[r2SCAN] TiRu5Al4 (110) [P4/mmm, tetragonal], slab thickness = 6.4 Å: mean distance to the nearest neighbour = 2.555 Å, distance between the film's outermost nuclei = 4.234 Å, shortest distance between two atoms = 2.542 Å
[HISS] Sb3AsS6 [Pmc2_1, orthorhombic], two-dimensional crystal, layer number N = 1: calculated smallest direct gap = 1.936 eV
[r2SCAN] La3BiSe2 [P-3m1, trigonal], Te_Se, substitution level 1/8: lattice constant a = 4.489 Å, lattice constant c = 10.88 Å, mean distance from the doped site to its 6 nearest neighbours = 3.230 Å, change in volume per atom = 1.649 %
[PBEsol] Ag5Al7 [Pm, monoclinic], C_i×, 24-atom supercell, Al-rich conditions: formation energy = 1.5 eV
[r2SCAN+D3(BJ)-ATM] AgAuCl4, V_Cl× (2-fold site) in a sheet, supercell size: 36 atoms (remark: doubtful): electron affinity = 6.2 eV
[HSE06] Fe2PtNi (100) [I-4m2, tetragonal], slab thickness = 7.3 Å: calculated band gap = 0.0 eV
[HSE06] ordered Sr0.5Ca0.5CuF4 [I-4, tetragonal] (remark: doubtful): calculated widest gap near the Fermi level = 5.080 eV
[HSE06] Ca2GaGeAs [P2_1/m, monoclinic], Sb_Ge, substitution level 1/6: substitution energy = -0.5 eV
[PBEsol] Ti2As (001) [Pnma, orthorhombic], slab thickness = 16.3 Å: density of states within about 0.2 eV of the Fermi level = 0.964 states/eV per atom
[PBEsol] PtAg3 [Pm-3m, cubic], Lu_Pt, substitution level 1/8 (remark: doubtful): substitution energy = -0.9 eV
[PBEsol] Fe2Ir5Rh5 [P-1, triclinic], V_Ir× (next to 3 Fe, 3 Ir and 6 Rh), 36-atom simulation cell, with respect to the elemental phases (remark: not the ground state): formation energy = 2.0 eV
[PBEsol+D3(BJ)] Ba5Sb4 [P2_1/c, monoclinic], Pb_Sb (7-fold site), substitution level 1/16 (remark: doubtful: it includes the strain energy of another functional's geometry): substitution energy = 1.9 eV
[r2SCAN] Cu2SnCl6, V_Sn× in a sheet, supercell size: 36 atoms: net spin moment of the cell = 4 μB, largest spin moment on one atom = 0.427 μB
[r2SCAN+D3(BJ)] ordered Zr0.5Ti0.5Te2 [P2/m, monoclinic], Sn_Ti, substitution level 1/4: lattice constant a = 6.621 Å, lattice constant b = 3.946 Å, lattice constant c = 6.843 Å, mean distance from the doped site to its 6 nearest neighbours = 2.975 Å, change in volume per atom = 3.143 %
[r2SCAN] Y2Pd3ZnSi4 [P-4m2, tetragonal], Cu_Pd (5-fold site), substitution level 1/12: density of states within about 0.4 eV of the Fermi level = 0.313 states/eV per atom
[HSE06+D3] PtS2 [R-3m, rhombohedral], two-dimensional crystal, 2-layer slab: calculated band gap = 2.2 eV; vs expt.: PtS2 (P-3m1): optical gap 1.6 eV (nanostructure, 1 layer)